First-principles data

Within DFT (PBE), SnBiSbTe4 [R3m, #160] is found to have a calculated smallest direct gap of 0.290 eV. Within PET-OMat-S (machine-learned potential), the InAl4P5 (11-20) surface [R3m, #160] (film thickness 7.8 Å) is found to have a surface energy of 0.77 J/m2. Within DFT (PBEsol), a neutral oxygen monovacancy (V_{O}) in K4IrO4 [I4/m, #87] (relative to the pure elements, supercell of 36 atoms) is found to have a defect formation energy of 3.56 eV. Within DFT (PBEsol), the TaNbAsP (1 0 0) surface [Imm2, #44] (film thickness 10.1 Å) is found to have a mean distance to the nearest neighbour of 2.488 Å, a distance between the film's outermost nuclei of 8.723 Å and a shortest distance between two atoms of 2.365 Å. Within DFT (PBE), the zinc-blende HgTe (1 1 0) surface (film thickness 7.1 Å) is found to have a surface energy of 0.13 J/m2. A 2D form of MnBi2Te4 [R-3m, #166] (number of layers: 2) was studied in revTPSS, where its electron affinity equals 4.02 eV. Within r²SCAN+rVV10, phosphorus at the sulfur position (P_{S}) (4-fold site) in PbSbS2Br [C2/m, #12] (sublattice concentration 1/12) is found to have a substitution energy of 1.86 eV. Within DFT (PBEsol), the (10-10) surface of wurtzite InN [P63mc] (15.5 Å film) (remark: doubtful: it includes the strain energy of another functional's geometry) is found to have a surface energy of 1.38 J/m2. Within rev-vdW-DF2, monoclinic WP2 is found to have a calculated band gap of 0.00 eV. In the lab, WP2 (Cmc21) shows a band gap of 0 eV (a metal, no gap). ScTaFe [Fmmm, #69] was studied in MACE-MPA-0 (machine-learned potential), where its shear modulus (Hill average) equals 35.88 GPa, its Young's modulus (Hill average) equals 98.58 GPa, its Poisson's ratio (Hill average) equals 0.374, its longitudinal speed of sound in a polycrystal equals 4.353 km/s, its transverse speed of sound in a polycrystal equals 1.954 km/s and its elastic Debye temperature equals 257.2 K. Within rVV10, a sheet of MoSSe [Pnma] (4 layers) is found to have an ionization energy of 5.27 eV. Within DFT (PBEsol), the LaNi2Ge2 (1 0 0) surface [I4/mmm, #139] (film thickness 8.3 Å) is found to have a work function of 3.96 eV.